Simulation summary

As measured, unstrained ZrMo2O8 (C2/c) has a volume of 13.00 Å³/atom (diffraction). monoclinic zirconium(IV) molybdate (C2/c) (ε_[100] = -2%, uniaxial) was studied in SevenNet-0 (machine-learned potential), where its average volume per atom equals 13.8 Å3/atom.
A 2D slab of ordered In0.5Ga0.5S (fixed InGaSe2 cell) was studied in HSEsol (remark: doubtful), where its CBM depth below vacuum equals 4.92 eV.
Within HSE06@PBE, Pb2ZrHfO6 (P4mm) (at 7.5 GPa) is found to have a calculated E_gap of 3.23 eV.
Within revPBE, ordered PbS0.2Te0.8 (I4/mmm) is found to have a calculated E_gap of 0.58 eV.
Within GGA-PBEsol, ordered Ge0.25Si0.75O2 (Immm) (at a pressure of 4 GPa) is found to have a maximum first-shell bond length around oxygen of 1.870 Å and a volume strain ε_V of -1.421 %.
In experiments on LiNbO3 (R3c), the band gap is 3.9 eV. paraelectric LiNbO3 (R-3c) was studied in HSE03, where its calculated E_gap equals 3.54 eV.
In the lab, As (R-3m) shows a bulk modulus of 59 GPa. Within r²SCAN+rVV10, simple cubic arsenic is found to have an incompressibility of 89 GPa.
Within PET-MAD-S 1.6 (machine-learned potential), Sc4YN5 (scandium yttrium nitride) (C2/m) is found to have a shear modulus (VRH average) of 151.3 GPa, a Hill-averaged Young's modulus of 354.1 GPa, an isotropic Poisson ratio (VRH) of 0.170, a longitudinal sound velocity v_l (polycrystalline) of 9.000 km s⁻¹, a polycrystalline shear wave velocity of 5.674 km s⁻¹ and a Debye temperature (elastic) of 812.8 K.
Within GGA-PBEsol, a 2D slab of TaO2 (tantalum(IV) oxide) is found to have a calculated E_gap of 0.00 eV.
Sr2PbHfO6 (strontium lead hafnium oxide) (Fm-3m) was studied in SevenNet-l3i5 (machine-learned potential), where its lowest q = 0 optical phonon frequency ν_opt (minus sign if imaginary) equals -173.6 1/cm.
Within PET-OMAD-S (machine-learned potential), the Pt-Pd-Zn compound PtPdZn2 (Pmmm) is found to have a shear modulus (VRH average) of 64.63 GPa, a Hill-averaged Young's modulus of 171.8 GPa, an isotropic Poisson ratio (VRH) of 0.329, a longitudinal sound velocity v_l (polycrystalline) of 4.422 km s⁻¹, a polycrystalline shear wave velocity of 2.232 km s⁻¹ and a Debye temperature (elastic) of 310.4 K.
Within GGA-PBEsol, TaWCN (R3m) (ε_[0001] = -1.5%, uniaxial) is found to have an a of 3.131 Å, a unit-cell edge length c of 14.98 Å, a crystallographic density D_x of 15.30 g/cm³, a mean NN distance of 2.137 Å, a shortest bond length from C to its first coordination sphere of 2.083 Å and a maximum first-shell bond length around carbon of 2.166 Å.
Al6SbAs5 (P3m1) was studied in DFT-LDA, where its lowest q = 0 optical phonon frequency ν_opt (minus sign if imaginary) equals 39.25 1/cm.
Within optB88-vdW, YPt4B (P6/mmm) (remark: doubtful: it includes the strain energy of another functional's geometry) is found to have a ΔH_f of -0.76 eV/atom.
the Mn-Co-Ni-Al compound MnCo2NiAl4 (Cmmm) (Cmmm-type order, 43% pairs of dissimilar atoms) was studied in GGA-PBEsol, where its crystallographic density D_x equals 6.084 g/cm³, its mean NN distance equals 2.460 Å, its a equals 5.643 Å, its b equals 11.40 Å and its unit-cell edge length c equals 5.760 Å.
Within r²SCAN, CuAu-ordered Ga2AsSb (P-4m2) (+1.2% biaxial strain in the (001) plane) is found to have an a of 4.225 Å, a unit-cell edge length c of 5.842 Å, a crystallographic density D_x of 5.352 g/cm³, a mean NN distance of 2.541 Å, a shortest bond length from Ga to its first coordination sphere of 2.513 Å and a maximum first-shell bond length around gallium of 2.626 Å.
Within GGA-PBE, NaBS2 (sodium metathioborate) (R3m) is found to have a ΔH_f of -0.31 eV/atom.
A 2D slab of GeSb2Se2Te2 was studied in GGA-PBE, where its calculated minimum direct band gap equals 0.552 eV.
Sr4Cr2O7 (Cmce) was studied in PBE+U, where its ΔH_f equals -2.79 eV/atom.
As measured, FePt (CuAuI type, P4/mmm) has an ordered moment of 2.8 μB (for Fe, 300 K, ordered, moment parallel to c, neutron diffraction). Within GGA-PBEsol, FePt (iron platinum) (Pm-3m) (remark: not the ground state) is found to have a DOS near E_F (about ±0.2 eV) of 1.397 states/eV per atom, a mean carrier speed at the Fermi energy of 3.155 10⁵ m/s, a degree of spin polarisation around E_F of -80.64 % and a highest spin magnetic moment among all atomic sites of 2.938 μ_B.
Within DFT-LDA, W2Mo2S3Se5 (P3m1) (-2% biaxial strain in the (0001) plane) is found to have a hole effective mass m_h* harmonically averaged over directions of 1.104 m₀.
SnYSbS4 (I-4m2) was studied in GGA-PBEsol, where its average volume per atom equals 24.3 Å3/atom.
ordered Sn0.5Ge0.25Si0.25 (C2/m) (+4.5% equibiaxial strain in (100)) was studied in GGA-PBE, where its calculated E_gap equals 0.00 eV.
ordered GaSe0.5S0.5 (P-6m2) was studied in PBE+D3(BJ), where its electron effective mass equals 0.16 m₀.
Within PET-MAD-S 1.6 (machine-learned potential), YAlO3 (R-3c) (+1% biaxial strain in the (0001) plane) is found to have a strain energy of 3.178 meV per atom and an average in-plane normal stress (+ tensile, − compressive) of 4.950 GPa.
As measured, SrTiO3 (Pm-3m) has a shear modulus of 117 GPa (perovskite, isotropic aggregate value), a Young's modulus of 285 GPa, a C11 of 316 GPa (cubic, single crystal, 298 K, adiabatic), a C12 of 102.7 GPa (single crystal, 300 K) and a C44 of 123.6 GPa (single crystal, 293 K, ultrasonic). Within GGA-PBEsol, cubic perovskite strontium titanium oxide (input space group Pmmm, No. 47) is found to have a shear modulus (VRH average) of 117.4 GPa, a Hill-averaged Young's modulus of 290.6 GPa, an elastic tensor component C11 of 348.5 GPa, an elastic tensor component C12 of 103.2 GPa and an elastic tensor component C44 of 113.9 GPa.
ordered CdSe0.5Te0.5 (Pmc21) was studied in HSE06@PBE, where its calculated E_gap equals 1.35 eV.
Ga4C (gallium carbide) (R-3m) (-1% equibiaxial strain in (0001)) was studied in GGA-PBE, where its DOS near E_F (about ±0.4 eV) equals 0.279 states/eV per atom, its strain energy equals 1.341 meV per atom and its average in-plane normal stress (+ tensile, − compressive) equals -0.978 GPa.
Within HSE, ordered Sn0.8Ge0.2Se0.2Te0.8 (R3m) is found to have a calculated minimum direct band gap of 0.671 eV.
ordered Zr0.5Ti0.5TaSi2 (Pmm2) (fixed ZrTiV2Si4 cell) was studied in DFT-LDA, where its DOS near E_F (about ±0.2 eV) equals 0.468 states/eV per atom.
Cs2LiGaI6 (cesium lithium gallium iodide) (P4/mmm) was studied in PET-MAD-S 1.6 (machine-learned potential) (remark: without LO-TO splitting), where its highest Γ-point phonon frequency equals 209 1/cm.
Within r²SCAN, HfNiGe2Si2 (C2) (at a pressure of 5 GPa) is found to have an average volume per atom of 14.8 Å3/atom.